Calculated properties

According to rev-vdW-DF2, CrTaS2Se2 (P3m1) (biaxial ε_∥ = +0.75%, (0001) plane) has a length of lattice vector a of 3.289 Å, a unit-cell edge length c of 12.31 Å, a calculated density of 6.550 g/cm3, a ⟨d_NN⟩ of 2.442 Å, a shortest center-to-vertex distance in the Cr coordination polyhedron of 2.343 Å and a maximum first-shell bond length around chromium of 2.465 Å.
At the EAM (force field) level, AgAu2 (Immm) shows an average volume per atom of 16.8 Å³ per atom.
According to DFT-PBE, fluorite-type germanium dioxide (remark: doubtful: it includes the strain energy of another functional's geometry) has a relative energy vs. the P3221 polymorph of 658.7 meV per atom.
According to DFT-PBEsol, TaPd3 (Pm-3m) has a c44 of 56.11 GPa, a Poisson's ratio ν_H in the Hill approximation of 0.384, a longitudinal acoustic velocity (polycrystalline average) of 4.752 km/s, a transverse elastic wave velocity in the polycrystal of 2.062 km/s and a Debye temperature from elastic constants of 281.0 K.
According to DFT-PBEsol, CuSnF6 (R-3) (-2% [0001] uniaxial strain) has an average volume per atom of 13.5 Å³ per atom. In experiments on unstrained CuSnF6 (R-3), the volume is 13.12 Å³/atom (diffraction).
According to DFT-PBE, Pb2ZrTiO6 (PZT 50/50) (P4/mmm) has a calculated bandgap energy of 1.59 eV.
At the DFT-PBEsol level, YCu (Pnma) (using the YNi cell parameters) shows a density of states within about 0.2 eV of the Fermi energy of 0.867 states/eV per atom.
At the DFT-PBEsol level, SnSi2Ge3 (Imm2) shows a formation energy per atom of 0.05 eV per atom.
According to PBE+U, K2Fe6O7 (Pnnm) has a length of lattice vector a of 10.81 Å, a b-axis length of 10.86 Å and a unit-cell edge length c of 3.661 Å.
At the SevenNet-0+D3(BJ) (machine-learned potential) level, LaBiGa2O6 (R3) shows a bulk modulus B_0 of 140 GPa.
According to PBE+U, Li11Gd2Pb5 (P-3m1) has a length of lattice vector a of 4.989 Å and a unit-cell edge length c of 18.41 Å.
According to DFT-PBEsol, ordered Hf0.5Ti0.5Si (Pmmm) has a formation energy per atom of -0.56 eV per atom.